Simulation summary

With PBE, we obtain for magnesium hafnate (MgHfO3) [R3m, no. 160] a volume of 14 Å³/atom.
Calculations on ferroelectric orthorhombic zirconia with CHGNet 0.3.0 (machine-learned potential) yield a volume of 12 Å³/atom. When ZrO2 (Pca21) is measured, the volume is 11.28 Å³/atom (diffraction).
Calculations on the Ca-In compound Ca3In [Fm-3m, no. 225] (+1.5% biaxial strain in the (111) plane) with CHGNet 0.3.0 (machine-learned potential) yield a volume of 33 Å³/atom.
With AM05, we obtain for the hafnium titanium niobium nitride HfTi2NbN4 [P2/m, no. 10] a volume of 10 Å³/atom.